First-principles data

When Ru3RhCo6 (P3m1) (+3% uniaxial strain along [1-100]) is calculated with HSE (remark: doubtful), the magnetic moment is 1.52 μB/atom.

We ran OFR2 on tetragonal Mn₅Fe₂Pt₃ (P4/mmm, No. 123) (at the lattice parameters of Mn₅Fe₂Ni₃) and found that its magnetic moment is 1.89 μB/atom.

When tetragonal YMn₂Ga₂ (P4/nmm, No. 129) is calculated with GGA-PBEsol, the magnetic moment is 1.15 μB/atom.

We ran GGA-PBEsol on monoclinic Ru₃Co₄Ni (Pm, No. 6) and found that its magnetic moment is 0.62 μB/atom.

We ran r²SCAN on orthorhombic Mn₂FeSn₃ (Cmmm, No. 65) and found that its magnetic moment is 1.43 μB/atom.

We ran HISS on triclinic Fe₃As₂O₈ (P1̄, No. 2) and found that its magnetic moment is 0.92 μB/atom.

We ran mBEEF on trigonal Ti₂TaV₃C₄ (P3̄m1, No. 164) (under an applied pressure of 4 GPa) and found that its magnetic moment is 0.25 μB/atom.

When tetragonal Fe₂CoAlC (P4/mmm, No. 123) (under an applied pressure of 6 GPa) is calculated with GGA-PBEsol, the magnetic moment is 0.29 μB/atom.

We ran GGA-PBEsol on hexagonal MnCoSn₂ (P6/mmm, No. 191) (120° spin configuration) and found that its magnetic moment is 0.00 μB/atom.

We ran OFR2 on rhombohedral FeAu (R3̄m, No. 166) (in the ferromagnetic phase) and found that its magnetic moment is 1.46 μB/atom.

When USn3 (Pm-3m) is calculated with HSE (remark: not the ground state; doubtful), the magnetic moment is 0.65 μB/atom.

We ran GGA-PBEsol on tetragonal W₅Mn₃ (P4/mmm, No. 123) and found that its magnetic moment is 0.27 μB/atom.

When tetragonal SmMn₂Sn₂ (I4/mmm, No. 139) is calculated with PBEsol+U (remark: not the ground state), the magnetic moment is 2.41 μB/atom.

We ran GGA-PBEsol on orthorhombic Fe₃Ir₃Co₈ (Cmmm, No. 65) and found that its magnetic moment is 1.42 μB/atom.

We ran r²SCAN on orthorhombic FePdB₂ (Imma, No. 74) (in the ferromagnetic phase) and found that its magnetic moment is 0.26 μB/atom.

When tetragonal Mn₄Co₃Pd (P4/mmm, No. 123) is calculated with LDA (remark: doubtful: it relaxed to a cell whose proportions differ from the given one's by over 8%), the magnetic moment is 1.82 μB/atom.

When trigonal Ti₂WPt₃ (P3m1, No. 156) (under an applied pressure of 9 GPa) is calculated with GGA-PBEsol, the magnetic moment is 0.07 μB/atom.

When trigonal CaMnF₆ (P312, No. 149) is calculated with vdW-DF-cx, the magnetic moment is 0.38 μB/atom.

We ran WC on cubic VPd₃ (Pm3̄m, No. 221) (+0.5% (001) biaxial strain) and found that its magnetic moment is 0.32 μB/atom.

When trigonal CsCrSO₆ (P312, No. 149) is calculated with GGA-PBEsol, the magnetic moment is 0.11 μB/atom.

We ran PBEsol+SOC on tetragonal TiCo₄Al₃ (I4/mmm, No. 139) (under an applied pressure of 12 GPa) and found that its magnetic moment is 0.06 μB/atom.

In experiments on unstrained FeCo2Ge (Fm-3m), the net moment is 1.44 μB/atom. We ran SOGGA on Heusler FeCo2Ge (Fm-3m) (-2% biaxial strain in the (110) plane) and found that its magnetic moment is 1.32 μB/atom.

When tetragonal Mn₂GeSe₄ (I4̄2m, No. 121) (-2.4% [001] uniaxial strain, lateral dimensions fixed) is calculated with GGA-PBEsol, the magnetic moment is 0.00 μB/atom.

We ran GGA-PBEsol on tetragonal MgCoO₂ (P4/mmm, No. 123) (remark: not the ground state) and found that its magnetic moment is 0.58 μB/atom.

When tetragonal LaMnSiN (P4/nmm, No. 129) (uniaxial strain ∥ [001]: -3.6%) is calculated with LDA, the magnetic moment is 0.27 μB/atom.

We ran HSE on Nb2MoSe4Te2 (P3m1) and found that its magnetic moment is 0.22 μB/atom.

We ran HSE on cubic RhCo₂ (Fd3̄m, No. 227) and found that its magnetic moment is 1.63 μB/atom.

We ran GGA-PBEsol on tetragonal Ag₂MnGeS₄ (I4̄, No. 82) (120-degree spiral spin configuration) and found that its magnetic moment is 0.00 μB/atom.

We ran PBEsol+SOC on rhombohedral Zr₃CrSe₆ (R3̄, No. 148) and found that its magnetic moment is 0.39 μB/atom.

We ran N12 on trigonal K₂SrMnV₂O₈ (P3̄m1, No. 164) and found that its magnetic moment is 0.36 μB/atom.

We ran OFR2 on ZrMn2Pd9 (P4/mmm) (+2.4% uniaxial strain along [100], other dimensions held) and found that its magnetic moment is 0.72 μB/atom.

We ran PBEsol+U on monoclinic ordered MnSe₀.₅Te₀.₅ (Cm, No. 8) and found that its magnetic moment is 0.00 μB/atom.